{"compound": "cubic Pb", "space_group": "Fm3̄m", "system": "at 2 GPa", "expt.": "Pb (Fm-3m) at ambient pressure: volume 30.32 Å³/atom (diffraction)", "method": "MEAM (force field)", "average volume per atom [Å³/atom]": 29.1}